Simulation summary

We ran r2SCAN on the (103) surface of BaZn2Ge2 in I4/mmm and found that its work function φ is 3.6 eV. We ran r2SCAN, without spin-orbit coupling, over all directions on benitoite-type BaO₉Si₄ and found that its electron effective mass m* is 0.63 mₑ. We ran r2SCAN+U on monoclinic Ag₂Ca₄O₇ in P2₁/c and found that its compression modulus is 94 GPa. When trigonal Ir₂O₆Y in P3̄1m is calculated with r2SCAN, the density is 8.43 g/cm^3, the energy above the convex hull of competing phases is 70 meV atom⁻¹ and the atomisation energy per atom is 5.59 eV atom⁻¹. We ran r2SCAN on the (111) facet of cubic Os₃Sn₇ in Im3̄m and found that its specific surface energy is 1.1 J m-2. In the lab, SSn (Pnma) shows a density of 5.08 g/cm³ (orthorhombic). We ran optB88-vdW on orthorhombic SSn in Pnma and found that its density is 4.94 g/cm^3 and its energy above the convex hull of competing phases is -128 meV atom⁻¹. We ran Boltzmann equation in r2SCAN on orthorhombic S₂SeZn₃ in Imm2 (temperature: 300) and found that its r2SCAN direction-averaged lattice thermal conductivity κ_L at 300 K is 20.48 W/(m·K), its smallest principal value of the lattice thermal conductivity tensor at 300 K from the Boltzmann transport equation with r²SCAN is 19.31 W/(m·K), its κ_L,max/κ_L,min at 300 K (r2SCAN, BTE) is 1.12, its average frequency-normalised phonon linewidth at 300 K (Boltzmann transport, r2SCAN) is 1.45 % and its wave-like tunneling fraction of the lattice thermal conductivity at 300 K from the Boltzmann transport equation with r2SCAN is 0.75 %. When monoclinic NiO₄V in C2/m is calculated with r2SCAN (remark: the magnetic order is undecided), the net magnetic moment μ is 0.2 μB/atom. When rhombohedral Se₄Sn₃ in R3̄m is calculated with r2SCAN, the ΔH_f is -0.4 eV atom⁻¹. When Be2Si2Sb3P in C2 is calculated with an optimally tuned hybrid (PBE-based, with a spin-orbit correction), the calculated direct–fundamental bandgap difference (optimally tuned hybrid functional) is 0.23 eV. In the lab, CdSe (wurtzite, P63mc) shows a bulk modulus of 53 GPa. We ran r2SCAN on hexagonal CdSe in P6₃mc and found that its compression modulus is 52 GPa. We ran r2SCAN+U on SrSmCoO4 in I4mm and found that its compression modulus is 170 GPa. When orthorhombic GaS₆Y₃ in Cmc2₁ is calculated with r2SCAN, the calculated Kane energy at the minimum direct band gap is 0.00 eV. We ran r2SCAN on monoclinic Hf₃NZr in Cm and found that its RMS Fermi velocity v_F,rms is 2.39 10⁵ m/s, its plasma frequency for light polarized along a is 1.94 eV, its plasma frequency along the b axis is 1.20 eV and its plasma frequency ω_p along c is 1.03 eV. When Cu2GeTeS2 in Cc is calculated with r2SCAN+rVV10, the ΔH_f is -0.3 eV atom⁻¹. Measurements on ThO2 (Fm-3m) find an optical gap of 6.0 eV (approximate value). When ThO2 in Fm-3m is calculated with r2SCAN, the calculated smallest valence-to-conduction band separation at the same k-point is 4.99 eV. We ran r2SCAN on tetragonal CuInSe₄Zn₂ in I4̄2m and found that its shear modulus μ is 27 GPa and its elastic modulus (E) is 70 GPa. When cubic LaPd₃S₄ in Pm3̄n is calculated with r2SCAN, the average volume per atom is 19 A^3/atom. We ran r2SCAN on the (110) surface of CdIn2SnAs4 in I-42m and found that its specific surface energy is 0.6 J m-2. We ran r2SCAN on tetragonal La₁₀O₃Sn₄ in I4/mmm and found that its compression modulus is 68 GPa. When orthorhombic FNbO₄Zr in P222₁ (temperature: 300, carriers: electrons, doping: 19) is calculated with r2SCAN, the AMSET peak σS² along the most favourable axis divided by σS² along the least favourable axis at equal n-type doping and 300 K is 12.4, the peak dimensionless figure of merit for electron carriers at 300 K with an assumed phonon thermal conductivity κ_ph is 0.27, the deformation potential constant E_1 for electrons is 1.5 eV, the electronic contribution to the dielectric constant as entered in AMSET is 4.3, the ε_s (AMSET input) is 26.1 and the effective PO phonon energy ħω_PO is 67 meV. When monoclinic Cu₂GeHgSTe₃ in Cm is calculated with Boltzmann equation in r2SCAN+rVV10, the relative coherence contribution to the lattice thermal conductivity at 300 K (dispersion-corrected r2SCAN) is 3.99 % and the r2SCAN+vdW average phonon linewidth-to-frequency ratio at 300 K is 2.9 %. We ran r2SCAN on Na3Mg2SbS6 in C2/m and found that its compression modulus is 50 GPa. When AlS in R3m is calculated with r2SCAN+rVV10, the ΔH_f is -1.0 eV atom⁻¹.